Calculated properties

According to r2SCAN+U, Mn2CrO6 (manganese chromium oxide) in Cm has an enthalpy of formation of -1.88 eV atom⁻¹. At the r²SCAN level, NaTa3O6 (sodium tantalum oxide) in Immm shows an enthalpy of formation of -2.81 eV atom⁻¹. According to PBE, the K-Sr-Bi compound KSrBi in F-43m has an enthalpy of formation of -0.64 eV atom⁻¹. According to r²SCAN, Cs2SiAs2 in Ibam has an enthalpy of formation of -0.61 eV atom⁻¹. At the r²SCAN level, Ta5Re2Ni2C3 in I4/mmm shows an enthalpy of formation of -0.52 eV atom⁻¹. According to r2SCAN+rVV10, RbBr3 (rubidium bromide) in Pnma has an enthalpy of formation of -1.06 eV atom⁻¹. Experiment gives it a formation enthalpy of -100 kcal/mol, or -1.084 eV/atom (298 K). At the r2SCAN+rVV10 level, monoclinic ReK2Br6 shows an enthalpy of formation of -1.18 eV atom⁻¹. When ReK2Br6 (Fm-3m) is measured, the formation enthalpy is -1036 kJ/mol (solution thermochemistry). At the r²SCAN level, KNi4Se3 (potassium nickel selenide) in P4/mmm shows an enthalpy of formation of -0.42 eV atom⁻¹. At the r²SCAN level, MoCo2B4 in Immm shows an enthalpy of formation of -0.34 eV atom⁻¹. According to r²SCAN, Pb5Br4F6 in I4/mmm has an enthalpy of formation of -2.00 eV atom⁻¹. According to r2SCAN+rVV10, Ra2PtI2 (radium platinum iodide) in Pnma has an enthalpy of formation of -1.45 eV atom⁻¹. At the r²SCAN level, the Th-Co-Al compound ThCoAl in Pnma (no spin) shows an enthalpy of formation of -0.35 eV atom⁻¹.